[r2SCAN] triclinic Zr11HgPb12O36(01-1) surface (P1) (remark: may be polar): surface energy = 0.9 J/m2
[r2SCAN] tetragonal GeSi2 (I4_1/amd): bulk modulus = 89 GPa
[r2SCAN] monoclinic Th5N6 (C2/m): formation energy = -1.7 eV/atom
[r2SCAN] orthorhombic AlInN2 (Pna2_1): electronic permittivity by r2SCAN = 5.49
[optB88-vdW] trigonal Ga2SbSe (P-3m1): density = 5.04 g/cm³, energy above competing phases = 96 meV/atom, states at Fermi level = 0.08 per eV per atom
[r2SCAN] KGdF4 (Pnma) (remark: the magnetic order is undecided): largest atomic moment = 6.86 μB, magnetisation = 0.95 T, lead of parallel spins over the best other order = 0.0 meV per magnetic atom
[r²SCAN+rVV10] trigonal Y9Ba2B12 (P321): volume = 18 Å³/atom
[r2SCAN] tetragonal Ga2Fe3(105) surface (I4/mmm): surface energy = 1.6 J/m2
[HSE06] trigonal MnCoPbF6 (P312): calculated least direct gap = 4.93 eV, density = 5.25 g/cm³, energy above competing phases = 9 meV/atom
[r²SCAN+rVV10] tetragonal Cd11Hg9Te4S16 (P-4): magnetic moment = 0.0 μB/atom
[r²SCAN+rVV10] trigonal In2Si9C9O4 (P3m1), non-spin-polarized: density = 4.19 g/cm³, cohesive energy = 6.10 eV/atom
[r2SCAN] hexagonal magnesium diboride, dilute solid solution of aluminum: heat of solution of Al on Mg's site = -0.08 eV, heat of solution of Al on Mg's site at saturation = 0.14 eV, change of volume by one atom of Al on Mg's site = -3.7 Å³, binding energy of Al on Mg's site with a vacancy = -0.05 eV
[r2SCAN] trigonal Ti2Mg2C (P-3m1): calculated band gap = 0.0 eV
[HSE06] rhombohedral ScY3O6 (R-3): formation energy = -3.7 eV/atom
[r2SCAN] orthorhombic CaO (calcium oxide) (Cmcm): formation energy = -3.1 eV/atom [experimental value: CaO (cubic, Fm-3m): formation enthalpy -635.1 kJ/mol (298 K)]
[r2SCAN] Ba2PtAuC8 (P-6m2): magnetic moment = 0.0 μB/atom
[r2SCAN] tetragonal ThCeO4 (I4_1/amd): formation energy = -3.9 eV/atom
[r²SCAN+U+rVV10] orthorhombic Mo3KCsO10 (Pnma): volume = 16 Å³/atom [experimental value: Mo3KCsO10 (P-1): volume 16.22 Å³/atom (293 K, diffraction)]
[r2SCAN] Hf8Tl2Al2N5 (P-3m1): formation energy = -1.2 eV/atom
[HSE06] orthorhombic LaOSe (Cmce): calculated least direct gap = 2.28 eV, calculated band gap with spin-orbit coupling = 1.38 eV, density = 6.21 g/cm³, energy above competing phases = 26 meV/atom
[r²SCAN+rVV10] hexagonal Zr5Cs4O12 (P6_3/mmc): density = 5.46 g/cm³, energy above competing phases = 117 meV/atom, cohesive energy = 6.27 eV/atom
[r²SCAN+rVV10] Cs2CaI4 (I4/mmm): magnetic moment = 0.0 μB/atom
[r²SCAN+rVV10] monoclinic Al2In4ZnSiP8 (P2): magnetic moment = 0.0 μB/atom
[r2SCAN] rhombohedral ThNdB2CN3 (R32): bulk modulus = 163 GPa
[r²SCAN+U+rVV10] rhombohedral TaCuO3(10-11) surface (R-3c): surface energy = 1.3 J/m2
[r2SCAN] Rh4Pd4Zn6Te (P4mm): shear modulus = 55 GPa, Young's modulus = 148 GPa
[r²SCAN+U] inverse spinel nickel gallate (P4_122): calculated least direct gap = 2.64 eV [experimental value: NiGa2O4 (alloy, Fd-3m): band gap 3.8 eV (film, spectroscopic ellipsometry)]
[r2SCAN] hexagonal SrSi2 (strontium disilicide) (P6/mmm): magnetic moment = 0.0 μB/atom
[r²SCAN+rVV10] rhombohedral Sn7CsSe8S6 (R-3): magnetic moment = 0.0 μB/atom
[PBEsol] Ru2ZnSn (Fm-3m), (311) surface: work function = 4.4 eV
[r2SCAN] monoclinic HfYF7 (P2_1): magnetic moment = 0.0 μB/atom
[r²SCAN+U] triclinic ZrPt2Ce8O20(310) surface (P1), on: cation: adsorption energy of NH3 on a metal or metalloid ion = -2.30 eV